DFT-LDA run on cubic BaTiO3 [Pm-3m], +2% uniaxial strain along [001] finished: density = 6.212 g/cm³, mean distance to the nearest neighbour = 2.139 Å, shortest distance from Ba to its first shell of neighbours = 2.781 Å, longest distance from Ba to its first shell of neighbours = 2.816 Å, mean transverse strain = -0.491 % [experiment: unstrained BaTiO3 (cubic, Pm-3m): density 6.02 g/cm³]
r²SCAN run on La2SiGeO7 [Cm] finished: mean electron mass = 0.54 electron masses
DFT-LDA run on Ga4TeSe2S [P3m1] finished: energy of formation = -0.5 eV per atom
r2SCAN+rVV10 run on Se [P3121] finished: hole mass (harmonic mean over directions) = 0.370 m_e [experiment: hole mass 1.4 m_e (trigonal, density-of-states)]
DFT-LDA run on AlBP2 [R3m] finished: elastic Debye temperature = 705.8 K
r²SCAN run on InAlO3 [R32] finished: energy of formation = -2.5 eV per atom
r²SCAN run on AlGa3N4 [P3m1], -1.5% [11-20] uniaxial strain finished: theoretical band gap = 2.8 eV [experiment: AlGa3N4 (alloy, P63mc): band gap 3.95 eV (film, 106 nm, 300 K, spectroscopic ellipsometry)]
GGA-PBE run on HfTiSi2O8 [Pm], -3% biaxial strain in the (001) plane finished: lattice constant a = 4.316 Å, lattice constant b = 2.829 Å, lattice constant c = 9.356 Å, density = 5.966 g/cm³, mean distance to the nearest neighbour = 1.852 Å, shortest distance from Ti to its first shell of neighbours = 1.901 Å
PET-OMAD-S (machine-learned potential) run on HfTa [Cmmm], in the TiTa lattice finished: bulk modulus = 210 GPa
GGA-PBE run on GeZrO4 [P21/m], +1% uniaxial strain along [010] (remark: doubtful) finished: hole mass (harmonic mean over directions) = 2.952 m_e
DFT-LDA run on Sn3S4Se2 [P3m1] finished: hole mass (harmonic mean over directions) = 0.551 m_e, energy relative to the P-3m1 order with 17% unlike pairs = 2.151 meV/atom
GGA-PBE run on PbSnGeSe4, two-dimensional (2D) nanosheet (remark: doubtful) finished: work function = 5.6 eV
GGA-PBE run on Fe [I4/mmm], +2.4% biaxial strain in the (001) plane finished: theoretical band gap = 0.0 eV [experiment: unstrained Fe (phase not stated): band gap 0 eV (a metal, no gap)]
GGA-PBE run on ScGa2AlO6 [R3], +2.4% [0001] uniaxial strain finished: mean electron mass = 0.38 electron masses
GGA-PBE run on gadolinium hexaboride (GdB6) [Pm-3m] finished: net moment = 1.0 μB per atom
PBE+D3(BJ) run on InSb3S6 [R3m] finished: mean electron mass = 0.23 electron masses
GW (G0W0 from LDA) run on SiGe [P3m1], (10-10) in-plane biaxial strain of +1% finished: theoretical band gap = 0.5 eV [experiment: Si0.5Ge0.5 (alloy, amorphous): optical gap 1.43 eV (film, hydrogenated a-Si,Ge:H, about 50 at.% Ge, magnetron sputtered, Tauc plot)]
GGA-PBE run on Mg2TiGeO6 [R3], -2.4% biaxial strain in the (10-10) plane, other dimensions held finished: mean electron mass = 1.47 electron masses
GGA-PBE run on FeCr2S2Se2 [C2/m], (001) in-plane biaxial strain of +1.6% finished: net moment = 0.3 μB per atom
PW91 run on calcium dichloride (CaCl2) [Fm-3m], shear strain of +3.38% between the [110] and [001] directions finished: static permittivity = 11 [experiment: unstrained CaCl2 (deformed rutile, Pnnm): static permittivity 10.5]
GFN1-xTB (tight binding) run on PtCu6 [R-3m] finished: volume = 14 Å³ per atom
SevenNet-0 (machine-learned potential) run on InGa3As4 [Amm2], (001) in-plane biaxial strain of +4.5% finished: energy relative to the unstrained cell = 21.45 meV/atom, mean in-plane stress, positive in tension = 2.976 GPa
PET-OMat-S (machine-learned potential) run on Bi3Sb2Te5 [R-3m], at 4.5 GPa finished: volume = 29 Å³ per atom
GGA-PBE run on LiAg3Cl2Br2 [P4mm], +1% uniaxial strain along [100] finished: energy relative to the unstrained cell = 0.164 meV/atom, uniaxial stress, positive in tension = 0.247 GPa